Computed values

Task: estimate the r2SCAN result for the potassium sulfide K$_2$S$_3$ [Cmc2$_1$].
Answer: lattice constant a 7.303 Å, lattice constant b 10.03 Å, lattice constant c 7.437 Å, density 2.125 g/cm³ and mean distance to the nearest neighbour 2.514 Å
Experiment gives it a = 7.309, b = 9.914, c = 7.473 Å (diffraction, on the paper's own axes) and a density of 2.14 g/cm³.

Task: estimate the PBEsol result for the calcium ruthenium zirconium oxide CaRu$_2$ZrO$_6$ [R32] (at 10 GPa).
Answer: lattice constant a 5.569 Å, lattice constant c 11.55 Å, density 6.897 g/cm³, mean distance to the nearest neighbour 2.010 Å, shortest distance from Ca to its first shell of neighbours 2.172 Å and longest distance from Ca to its first shell of neighbours 2.172 Å

Q: What does PBEsol give for B2 O6 Pb1 Sn1 [R-3]?
A: The lattice constant a is 4.979 Å, the lattice constant c is 16.90 Å, the density is 6.091 g/cm³ and the mean distance to the nearest neighbour is 1.566 Å.

Q: What does PBEsol give for the Mn-Fe-Ni compound MnFe$_2$Ni$_9$ [P4/mmm]?
A: The lattice constant a is 3.496 Å, the lattice constant c is 10.48 Å, the density is 9.007 g/cm³, the mean distance to the nearest neighbour is 2.457 Å, the shortest distance from Fe to its first shell of neighbours is 2.449 Å and the longest distance from Fe to its first shell of neighbours is 2.472 Å.

Task: estimate the r2SCAN result for a sheet of Tl2O.
Answer: lattice constant a 3.524 Å, mean distance to the nearest neighbour 2.540 Å, height between the outermost atoms 3.041 Å, shortest distance from Tl to its first shell of neighbours 2.540 Å and longest distance from Tl to its first shell of neighbours 2.540 Å

Task: estimate the PBEsol result for the lanthanum scandium nitride La$_3$Sc$_2$N$_5$ [C2/m].
Answer: lattice constant a 11.78 Å, lattice constant b 3.468 Å, lattice constant c 8.594 Å, density 6.261 g/cm³, mean distance to the nearest neighbour 2.338 Å and β of the conventional cell 119.4 °

Q: What does PBEsol give for the barium calcium chromium oxide BaCaCr$_2$O$_6$ [P4/mmm] (nonmagnetic calculation)?
A: The lattice constant a is 3.791 Å, the lattice constant c is 7.571 Å, the density is 5.760 g/cm³ and the mean distance to the nearest neighbour is 2.028 Å.

Q: What does PBEsol give for Al2 Ge1 Si1 Y2 [Amm2] (at 8 GPa)?
A: The lattice constant a is 5.553 Å, the lattice constant b is 3.916 Å, the lattice constant c is 9.987 Å, the density is 5.085 g/cm³, the mean distance to the nearest neighbour is 2.673 Å and the shortest distance from Ge to its first shell of neighbours is 2.630 Å.

Q: What does PBEsol give for ordered Ge$_{0.5}$Si$_{0.5}$O$_2$ [Cmmm] (+1% [010] uniaxial strain)?
A: The lattice constant a is 6.068 Å, the lattice constant b is 6.190 Å, the lattice constant c is 2.777 Å, the density is 5.243 g/cm³, the mean distance to the nearest neighbour is 1.811 Å and the shortest distance from Si to its first shell of neighbours is 1.801 Å.

Q: What does PBE+D3(BJ) give for Mo1 S2 Te6 W3 [Pm] (at 2 GPa)?
A: The lattice constant a is 6.221 Å, the lattice constant b is 3.352 Å, the lattice constant c is 12.76 Å, the density is 9.229 g/cm³, the mean distance to the nearest neighbour is 2.577 Å and the shortest distance from S to its first shell of neighbours is 2.384 Å.

Q: What does PBEsol give for anatase TiO$_2$ [I4$_1$/amd] (-0.5% (110) biaxial strain)?
A: The lattice constant a is 3.774 Å, the lattice constant c is 9.516 Å, the density is 3.914 g/cm³, the mean distance to the nearest neighbour is 1.929 Å, the shortest distance from O to its first shell of neighbours is 1.929 Å and the longest distance from O to its first shell of neighbours is 1.981 Å.
Experiment gives unstrained TiO2 (anatase, I41/amd) a = 3.776, c = 9.486 Å and a density of 3.9 g/cm³ (theoretical density).

Task: estimate the PBEsol result for C2 Hf1 Si1 [P6$_3$mc].
Answer: lattice constant a 3.280 Å, lattice constant c 11.11 Å, density 7.398 g/cm³ and mean distance to the nearest neighbour 1.964 Å

Task: estimate the PBEsol result for Rb2K3Cl5 [C2/m] (+1% biaxial strain in the (001) plane).
Answer: lattice constant a 16.25 Å, lattice constant b 5.397 Å, lattice constant c 6.532 Å, density 2.805 g/cm³, mean distance to the nearest neighbour 3.237 Å and shortest distance from Rb to its first shell of neighbours 3.248 Å

Q: What does PBEsol give for As1 Fe1 Os1 Sb3 [Pm]?
A: The lattice constant a is 5.740 Å, the lattice constant b is 3.119 Å, the lattice constant c is 6.432 Å, the density is 9.899 g/cm³, the mean distance to the nearest neighbour is 2.475 Å and the β of the conventional cell is 91.14 °.

Q: What does PBEsol give for Cd1 Mg1 S1 Se1 [Pmm2] (-3% (001) biaxial strain)?
A: The lattice constant a is 4.038 Å, the lattice constant b is 4.045 Å, the lattice constant c is 6.076 Å, the density is 4.144 g/cm³, the mean distance to the nearest neighbour is 2.490 Å and the shortest distance from Se to its first shell of neighbours is 2.544 Å.

Q: What does PBEsol give for alpha-quartz SiO$_2$ [P3$_2$21] (+1.2% (0001) biaxial strain)?
A: The lattice constant a is 5.018 Å, the lattice constant c is 5.445 Å, the density is 2.521 g/cm³, the mean distance to the nearest neighbour is 1.621 Å, the shortest distance from O to its first shell of neighbours is 1.621 Å and the longest distance from O to its first shell of neighbours is 1.624 Å.
Experiment gives unstrained SiO2 (quartz, P3121) a = 4.9, c = 5.4 Å (single crystal). Experiment gives unstrained SiO2 (β-quartz (low-temperature form, trigonal), P3121) a density of 2.65 g/cm³ (293 K).